First-principles data

Task: estimate the DFT (r2SCAN) result for SrPt<sub>6</sub>P<sub>2</sub> [#205].
Answer: volume 17 Å³ per atom
In the lab, it shows a volume of 16.90 Å³/atom (296 K, diffraction).

Task: estimate the DFT (r2SCAN) result for C11b Hf<sub>2</sub>Cu.
Answer: volume 19 Å³ per atom
When it is measured, the volume is 18.64 Å³/atom (diffraction).

Task: estimate the DFT (r2SCAN) result for Ti<sub>5</sub>ZnSb<sub>3</sub> [#193].
Answer: volume 18 Å³ per atom

Q: What does r²SCAN+rVV10 give for tungstenite (tungsten disulphide) [#194]?
A: The volume is 18 Å³ per atom.
When it is measured, the volume is 17.68 Å³/atom (diffraction).

Q: What does DFT (r2SCAN) give for Ti<sub>5</sub>OsSb [#160]?
A: The volume is 17 Å³ per atom.

Task: estimate the DFT (r2SCAN) result for Na<sub>2</sub>AuP [#63].
Answer: volume 22 Å³ per atom

Q: What does DFT (r2SCAN) give for Ti<sub>5</sub>C<sub>2</sub>N<sub>3</sub> [#166]?
A: The volume is 10 Å³ per atom.

Q: What does r²SCAN+rVV10 give for CaInBrCl2 [Cmcm]?
A: The volume is 29 Å³ per atom.